cubic TaPt3 in Pm-3m, #221, under biaxial strain of +1% in the (110) plane / EAM (force field) / mean atomic volume 16.0 Å³/atom; vs expt.: unstrained TaPt3 (Pmmn): volume 15.39 Å³/atom (diffraction)
hexagonal W3TaS8 in P-6m2, #187 / GFN1-xTB (tight binding) / electronic density of states near the Fermi level (within about 0.4 eV) 0.270 states/eV per atom / Voigt–Reuss–Hill shear modulus 30.34 GPa / Young's modulus (Voigt–Reuss–Hill average) 78.25 GPa / elastic tensor component C11 189.9 GPa / elastic tensor component C12 42.59 GPa / elastic tensor component C13 14.50 GPa
rhombohedral Ti7In4 in R-3m, #166 / DFT-LDA (remark: doubtful) / total magnetic moment per atom 0.00 μ_B/atom
monoclinic ordered CdSnSb1.5P0.5 in C2, #5 / PET-MAD-S 1.6 (machine-learned potential) / mean atomic volume 32.3 Å³/atom